First-principles data

Compound	Space group	Case	Theory	Result	experiment
MgSnGe2Sb4	Cm	-	r2SCAN	lattice parameter along the a axis 11.53 Å; unit cell dimension b 6.236 Å; cell parameter along the c axis 8.179 Å; calculated density 6.049 g cm⁻³; avg. NN distance rNN 2.859 Å; conventional unit-cell parameter β 133.6 °	-
KCs3BrICl2	P4/mmm	under +3% shear between [001] and [100]	HSE06@PBE	computed direct gap Eg,dir 5.118 eV	-
InCu7O4	R-3m	at a pressure of 8 GPa	PBE	calculated density 6.774 g cm⁻³; avg. NN distance rNN 1.930 Å; shortest center-to-vertex distance in the Cu coordination polyhedron 1.838 Å; distance from copper to the furthest atom in its first coordination sphere 1.874 Å; change in cell volume -12.47 %	-
zinc-blende BeSe	-	under +3% shear between [110] and [001]	PBEsol	frequency of the lowest Γ-point optical mode (negative values denote imaginary frequencies) 498.7 1/cm; average ε∞ 6.127; isotropically averaged refractive index n(λ → ∞) 2.475	unstrained BeSe (F-43m): electronic permittivity = 6.1